DFT results

crystal, space group, case, theory, result, experiment
CuGaS4Zn2, No. 121, +2% uniaxial strain along [001], PET-MAD-S 1.6+D3(BJ) (machine-learned potential), atomic volume 19 Å3/atom, "unstrained CuGaS4Zn2 (I-42m): volume 19.03 Å³/atom (299 K, diffraction)"
Hg2STe2Zn, No. 156, -, Stillinger-Weber (force field), Hill shear modulus 17.62 GPa; VRH Young's modulus 47.44 GPa; elastic constant C11 72.42 GPa; elastic constant C12 38.38 GPa; elastic constant C13 39.04 GPa; elastic constant C33 87.10 GPa, -
MgO6Zn5, No. 8, -, PBE, a 17.04 Å; unit-cell edge length b 3.288 Å; unit-cell edge length c 5.272 Å; D_calc 5.030 g/cc; mean distance to the closest neighbouring atom 1.994 Å; angle between the a and c axes of the conventional cell 90.00 degrees, -
ReTe4W, No. 187, -, rev-vdW-DF2, electronic density of states near the Fermi level (within about 0.2 eV) 0.600 states/eV per atom; Hill shear modulus 18.89 GPa; VRH Young's modulus 47.61 GPa; elastic constant C11 69.09 GPa; elastic constant C12 39.01 GPa; elastic constant C13 12.62 GPa, -